Crystal  Symmetry  Theory  Formation enthalpy [eV/atom]  observed
monoclinic bismuth trioxide  C2/c  r2SCAN  -1.24  Bi2O3 (P21/c): formation enthalpy -573.9 kJ/mol, or -1.19 eV/atom
Cu2MnFeS4  P1  r2SCAN  -0.60  -
Co2F5  Immm  r²SCAN+U  -2.17  -
rhombohedral GaVMo2O6  R-3  r²SCAN+U  -2.13  -
Ti6PdSb  Pm-3  r2SCAN  -0.39  -
Li2NiGe  F-43m  r2SCAN  -0.35  -
tetragonal EuPtGe3  I4mm  r2SCAN  -0.69  -
orthorhombic Ba2La2Mn4O11  Cmmm  r2SCAN  -2.83  -
hexagonal ScNi2Be3  P6/mmm  r2SCAN  -0.41  -
AgAuF4  I4/mcm  HSE06  -1.19  -
rhombohedral lutetium(III) chloride  R-3c  r²SCAN+rVV10  -2.61  LuCl3 (C2/m): formation enthalpy -227.8 kcal/mol (298 K, solution calorimetry)
trigonal CsTlTa2S6  P3m1  r2SCAN  -1.12  -
orthorhombic Cr5ReB4  Amm2  r2SCAN  -0.28  -
hexagonal EuPdBi  P63mc  r2SCAN  -0.83  -
RbCuI2  I-4m2  r2SCAN  -0.93  -
hexagonal lithium fluoride  P63/mmc  HSE06  -3.06  LiF (Fm-3m): formation enthalpy -611.7 kJ/mol (298 K)
monoclinic Na2GeIrO6  P21/c  r2SCAN  -1.37  -
NbNi2Zn  Fm-3m  r2SCAN  -0.23  -
tetragonal TaNS  P4/nmm  r2SCAN  -1.03  -
orthorhombic ZrTi2Be2B2  Cmmm  r2SCAN  -0.59  -
K2ZnBi2  Ibam  r²SCAN+rVV10  -0.22  -
Li3CuBe2Se4  I-42m  r²SCANh  -0.93  -
orthorhombic NaV3O6  Cmcm  r²SCAN+U  -2.39  -
cubic strontium indium oxide  Fd-3m  r²SCAN+rVV10  -2.23  -
norsethite barium magnesium carbonate  R-3c  PBE0  -2.25  formation enthalpy -2351 kJ/mol, or -2.437 eV/atom (298.15 K, temperature dependence of the solubility product)
orthorhombic AgRhF4  Cmmm  r2SCAN  -1.56  -
TcO3F  P21/c  PBE  -1.51  -
rhombohedral TlReSe2  R3  r²SCAN+rVV10  -0.34  -
orthorhombic IrSbP  P21212  r2SCAN  -0.58  -
orthorhombic LiEuBr3  Pnma  r2SCAN  -2.09  -
Ca2BrClF2  P4mm  r²SCAN+rVV10  -3.46  -
GdCrNbN4  Amm2  r2SCAN  -1.12  -